{"compound": "Sr2CaPbTe4", "space_group": "P2/m", "method": "evGW@r²SCAN", "calculated band gap [eV]": 3.15}
{"compound": "TiPt4Al3", "space_group": "I4/mmm", "method": "N12", "calculated band gap [eV]": 0.00}
{"compound": "rutile O2Sn", "lab value": "band gap 3.6 eV (rutile, single crystal)", "method": "M08-SO", "calculated band gap [eV]": 6.17}
{"compound": "Te4VW", "space_group": "R3m", "system": "lattice parameters set to WMoTe4 values", "method": "hybrid DFT (HSE06)", "calculated band gap [eV]": 0.51}
{"compound": "Pd9InSb2", "space_group": "P-3m1", "system": "+6.75% shear strain between [0001] and [1-100]", "method": "hybrid DFT (HSE06)", "calculated band gap [eV]": 0.00}
{"compound": "Cu3NiP4Ru4", "space_group": "P-43m", "method": "BEEF-vdW", "calculated band gap [eV]": 0.00}
{"compound": "InZrAg", "space_group": "P63/mmc", "system": "on the lattice of MgZrAg", "method": "DFT-LDA", "calculated band gap [eV]": 0.00}
{"compound": "CdIrSrZn", "space_group": "Cm", "method": "optB86b-vdW", "calculated band gap [eV]": 0.00}
{"compound": "HfRh9V2", "space_group": "P-3m1", "system": "biaxially strained by -0.8% in the (0001) plane", "method": "hybrid DFT (HSE06)", "calculated band gap [eV]": 0.00}
{"compound": "Cd2RuTa3", "space_group": "P4/mmm", "method": "DFT (PBEsol)", "calculated band gap [eV]": 0.00}
{"compound": "AuBi3Co", "space_group": "P21/m", "system": "ε_biax = +2% in the (001) plane, all other strains zero", "method": "HISS+SOC", "calculated band gap [eV]": 0.00}
{"compound": "SrZnO2", "space_group": "Cmcm", "lab value": "SrZnO2 (Pnma): band gap 3.95 eV (nanostructure, optical absorption edge)", "method": "hybrid DFT (HSE06)", "calculated band gap [eV]": 3.77}